formula  symmetry  case  functional  result  lab value
AlNbO4  Pbcn  -  HSE06 hybrid DFT  calculated band gap 4.25 eV  -
ScNi4P2  R-3m  (01-15) surface, no spin  r2SCAN meta-GGA  work function 4.20 eV  -
chromia  R32, no. 155  -  HSE06 hybrid DFT  calculated least direct gap 3.92 eV; density 5.26 g/cm³; energy above competing phases 36 meV/atom  Cr2O3 (R-3c): density 5.21 g/cm³ (specific gravity); Cr2O3 (corundum, R-3c): smallest direct gap 3.2 eV (film, 300 K, UV-Vis-IR absorption)
Ga5C4  P2/m, no. 10  -  r2SCAN meta-GGA  net magnetic moment 0.00 μB per atom  -
Ag3ZnO2  P2_1/m, no. 11  -  r2SCAN meta-GGA  formation energy -0.51 eV per atom  -
AlB2-type molybdenum diboride  -  -  r2SCAN meta-GGA  volume 8.7 Å³ per atom  volume 8.14 Å³/atom (diffraction)
CoPd2ZrO6  P-1, no. 2  -  r²SCAN+U  volume 11.4 Å³ per atom  -
BaSrTc2O6  P4/mmm, no. 123  -  HSE06 hybrid DFT  net magnetic moment 0.00 μB per atom  -
Ir6Ge  C2/m, no. 12  -  r2SCAN meta-GGA  net magnetic moment 0.00 μB per atom  -
BaCaSn4  P-3m1  -  r2SCAN meta-GGA  formation energy -0.58 eV per atom  -
Ti2Mo3Mn6In  Immm, no. 71  -  r2SCAN meta-GGA  shear modulus 50 GPa; Young's modulus 130 GPa  -
AgZn3ScSe5  P3m1  -  r²SCAN+rVV10  formation energy -0.98 eV per atom  -
ScZr3N5  Cmcm, no. 63  spin-unpolarized  r2SCAN meta-GGA  formation energy -1.86 eV per atom  -
NaFeO2  Fdd2  (120) surface  r2SCAN meta-GGA  surface energy 0.74 J/m²  -
YAgO2  P63/mmc  -  r2SCAN meta-GGA  net magnetic moment 0.00 μB per atom  -
Ni2Al2O5  C2/m, no. 12  -  r²SCAN+U  largest atomic moment 1.65 μB; magnetisation 0.00 T; lead of parallel spins over the best other order -76 meV per magnetic atom  -